Computed values

ruthenium nickel germanide (RuNiGe2) (space group P4/mmm, #123), shear strain of +3.6% between the [110] and [001] directions | r2SCAN | density of states N(E) averaged over approximately EF ± 0.2 eV 0.462 states/eV per atom | mean Fermi velocity ⟨vF⟩ 4.497 10⁵ m/s | total energy per atom referenced to zero strain 1.664 meV per atom | shear component of the stress tensor 1.188 GPa
Ti4S5Se3 (space group P3m1, #156), 15% unlike-species pairs, P3m1 ordering | GFN1-xTB (tight binding) (remark: doubtful: it relaxed to a cell whose proportions differ from the given one's by over 8%) | density of states N(E) averaged over approximately EF ± 0.4 eV 0.815 states/eV per atom | E_rel (reference: P3m1 ordering, 25% unlike pairs) 4.216 meV per atom
indium gallium oxide (InGa3O6) (space group Cm, #8), under uniaxial strain of -3% in the [100] direction | HSE06@PBE | computed minimum vertical band gap 3.392 eV [measured: In0.5Ga1.5O3 (alloy, monoclinic beta-Ga2O3 type (dominant), C2/m): band gap = 4.55 eV (film)]
SrFeNC2 (space group P4/mmm, #123), using the SrFeNO2 cell parameters | PBE | mean nearest-neighbour (NN) spacing 2.061 Å | average C-site bond length (2 nearest neighbors) 1.997 Å
SnGe (space group P63/mmc) | r2SCAN | mean Fermi velocity ⟨vF⟩ 9.906 10⁵ m/s
CaCH2S3Cl (space group C2/m, #12) | HSE06@PBE | computed bandgap 1.26 eV
intermetallic PrMn6In2Sn4 (space group P6/mmm, #191) | PBE | formation energy -0.02 eV/atom
Cs2SnGeCl6 (space group P4/mmm) | PBEsol | lowest optical phonon frequency at Γ (imaginary shown as negative) -128.0 cm-1
AgCuIn2 (space group Pmmm) | r2SCAN | density of states N(E) averaged over approximately EF ± 0.2 eV 0.293 states/eV per atom | mean Fermi velocity ⟨vF⟩ 10.77 10⁵ m/s
indium gallium aluminum antimonide (InGaAlSb3) (space group P3m1, #156) | PBE (remark: doubtful) | elastic constant C44 22.37 GPa | Poisson's ratio from the Hill-averaged bulk and shear moduli 0.267 | estimated Vickers hardness (empirical correlation) 3.585 GPa | polycrystalline longitudinal sound velocity 3.895 km s⁻¹ | aggregate shear-wave velocity VS 2.195 km s⁻¹ | Debye temperature derived from elastic moduli 228.1 K
intermetallic CoRhNi2Cu2 (space group Pmm2, #25) | PBE | net spin moment 0.59 μB per atom
TaNb3As2P2 (space group Cm), +1.5% biaxial strain in the (010) plane | PBEsol | total energy per atom referenced to zero strain 5.872 meV per atom | ⟨σ∥⟩ (tension positive) 4.032 GPa